First-principles data

AlHS (P3m1) was studied in HSE06+D3, where its magnetic moment equals 0.0 μB per atom.
KLaO2 (R-3m) was studied in r2SCAN, quasi-harmonic to first order, where its mean linear thermal expansion at 300 K by r2SCAN equals 14.9 10⁻⁶/K, its mean linear thermal expansion from 300 to 1000 K by r2SCAN equals 15.8 10⁻⁶/K and its mean Grüneisen parameter at 300 K by r2SCAN equals 1.48.
elpasolite Rb$_{2}$NaScF$_{6}$ was studied in r2SCAN, of the electrons alone, at long wavelengths, where its refractive index equals 1.457 and its birefringence equals 0.000.
Na$_{2}$H(OH) (Cm, No. 8) was studied in DFT (PBEsol), where its largest longitudinal piezoelectric stress coefficient equals 1.08 C/m², its largest coupling of a longitudinal thickness vibration equals 30.1 %, its largest coupling of a shear thickness vibration equals 51.7 %, its largest transverse coefficient e31,f of a clamped film equals 1.65 C/m² and its largest harvesting figure e31,f²/ε equals 14.9 GPa.
Mg$_{4}$HfAl$_{3}$B$_{4}$ (P-6m2, No. 187) was studied in DFT (r2SCAN), where its computed band gap equals 0.0 eV.
Within DFT (r2SCAN), Zn$_{2}$Mo$_{3}$O$_{8}$ (R3m, No. 160) is found to have a volume of 12 Å³ per atom. In the lab, Zn2Mo3O8 (P63mc) shows a volume of 11.06 Å³/atom (293 K, diffraction).
Within DFT (r2SCAN), HgTaS$_{2}$ (Aem2, No. 39) (wavelength: 1100, thickness: 10) is found to have a contrast of the reflectance between polarisations at 1100 nm of 65 points.
Within Boltzmann equation in PET-OMat (on a structure that the potential relaxed and DFT didn't), TaVFe$_{2}$Sb$_{2}$ (P-4m2, No. 115) (temperature: 300) is found to have a mean lattice thermal conductivity at 300 K by the Boltzmann equation in a learned potential of 12.70 W/(m K), a lattice thermal conductivity in its best direction at 300 K by the Boltzmann equation in a learned potential of 15.10 W/(m K), a lattice thermal conductivity in its worst direction at 300 K by the Boltzmann equation in a learned potential of 7.90 W/(m K), a ratio of the best direction's lattice thermal conductivity to the worst's at 300 K by the Boltzmann equation in a learned potential of 1.92, a mean lattice thermal conductivity with one isotope of each element at 300 K by the Boltzmann equation in a learned potential of 12.80 W/(m K) and a mean width of the phonons, as a share of their frequency, at 300 K by the Boltzmann equation in a learned potential of 0.6 %.